IrSi (Pm-3m) by LDA → volume 13.1 Å³ per atom; vs measured: IrSi (Pnma): volume 13.99 Å³/atom (diffraction)
tetragonal Ba₂ZrTaO₆ (P4/mmm) by SevenNet-0 (machine-learned potential) → bulk modulus 155 GPa
BaBiO2Cl (Cmcm), -1% biaxial strain in the (001) plane by LDA → longest distance from O to its first shell of neighbours 2.175 Å, strain normal to the (001) plane 0.457 %
monoclinic GaSn₁₁ (Cm) by MACE-MPA-0 (machine-learned potential) → lowest optical phonon at the zone centre (negative if imaginary) 24.50 cm⁻¹
tetragonal Ba₂MnFeO₆ (P4/mmm) by MACE-MPA-0 (machine-learned potential) → elastic constant C44 87.20 GPa
Cr3BGe (I4/mcm) by GGA-PBE → formation energy 0.05 eV per atom
HfTi3Si4 (Pm), +1.5% shear strain between [100] and [010] by r²SCAN → density of states within about 0.4 eV of the Fermi level 0.350 states/eV per atom, energy relative to the unstrained cell 1.641 meV/atom, shear stress 2.287 GPa
tetragonal hafnium(IV) oxide, biaxially strained by -2% in the (001) plane by HSE06@PBE → calculated smallest direct gap 6.587 eV; vs measured: unstrained HfO2 (monoclinic, P21/c): smallest direct gap 5.61 eV (powder, 300 K, diffuse reflectance)
tetragonal BaSrF₄ (P4/nmm) by PET-MAD-S 1.6 (machine-learned potential) → elastic constant C44 31.10 GPa, Poisson's ratio (Hill average) 0.297, longitudinal speed of sound in a polycrystal 4.824 km/s, transverse speed of sound in a polycrystal 2.590 km/s, elastic Debye temperature 328.9 K
beta-cristobalite silicon(IV) oxide (Fd3̄m) by PBEsol+SOC → volume 17.1 Å³ per atom; vs measured: volume 15.04 Å³/atom (diffraction)
monoclinic In₄AsPSb₂ (Pm), uniaxial strain ∥ [100]: -1% by GGA-PBE → energy relative to the unstrained cell 0.405 meV/atom, uniaxial stress, positive in tension -0.402 GPa
α-germanium(II) selenide (Pnma) by r²SCAN (remark: doubtful: it includes the strain energy of another functional's geometry) → formation energy -0.18 eV per atom; vs measured: formation enthalpy -50.3 kJ/mol (298.15 K, fluorine combustion calorimetry)